1. tetragonal Y<sub>2</sub>AgZn<sub>4</sub>Ga<sub>3</sub> (No. 115): HSE06 hybrid DFT atomic volume 19 Å³/atom
2. monoclinic Ge<sub>6</sub>STe<sub>5</sub> (No. 12): MACE-MPA-0 (machine-learned potential) atomic volume 26 Å³/atom
3. C7H4Cl2O (P21), +1.5% biaxial strain in the (001) plane: r²SCAN+D3(BJ) atomic volume 12 Å³/atom [observed: unstrained C7H4Cl2O (P21): volume = 12.56 Å³/atom (120 K, diffraction)]
4. tetragonal SrPtGe<sub>3</sub> (No. 107), -4.5% biaxial strain in the (001) plane: PET-OMat-S (machine-learned potential) atomic volume 20 Å³/atom
5. hexagonal Ti<sub>2</sub>PtCuAl<sub>2</sub> (No. 187): CHGNet 0.3.0 (machine-learned potential) atomic volume 15 Å³/atom
6. orthorhombic MgIn<sub>2</sub>SnN<sub>4</sub> (No. 25): DFT (PBEsol) atomic volume 14 Å³/atom
7. trirutile MgTa<sub>2</sub>O<sub>6</sub>, +1.5% uniaxial strain along [110]: HSE06 hybrid DFT atomic volume 12 Å³/atom [observed: unstrained MgTa2O6 (P42/mnm): volume = 11.38 Å³/atom (diffraction)]
8. tetragonal CrGa (No. 129): HSE06 hybrid DFT atomic volume 13 Å³/atom [observed: CrGa (R-3m): volume = 13.78 Å³/atom (diffraction)]
9. rhombohedral Co<sub>3</sub>PtPd (No. 160), no spin: r2SCAN meta-GGA atomic volume 12 Å³/atom
10. BaCaV2O7 (C2): r2SCAN meta-GGA atomic volume 16 Å³/atom
11. rhombohedral HgGaSbTe (No. 160): HSE06 hybrid DFT atomic volume 32 Å³/atom
12. B2 AgSc (No. 221): AM05 atomic volume 19 Å³/atom [observed: volume = 19.86 Å³/atom (diffraction)]
13. χ-WCo<sub>3</sub>: DFT (PBEsol) atomic volume 11 Å³/atom [observed: volume = 11.69 Å³/atom (diffraction)]
14. In4PAs3 (Amm2): DFT (PBEsol) atomic volume 28 Å³/atom
15. monoclinic Zr<sub>3</sub>CoBi (No. 11): r2SCAN meta-GGA atomic volume 21 Å³/atom
16. Zr5S4 (I4/m), at 10 GPa: r2SCAN meta-GGA atomic volume 19 Å³/atom